DFT results

formula  symmetry  functional  volume per atom [Å³ per atom]  expt.
Sr₂AuN  Cmcm, no. 63  r2SCAN meta-GGA  23.5  volume = 23.61 Å³/atom (diffraction)
Li₅Mg₃MoO₈F  P1, no. 1  r2SCAN meta-GGA  8.9  -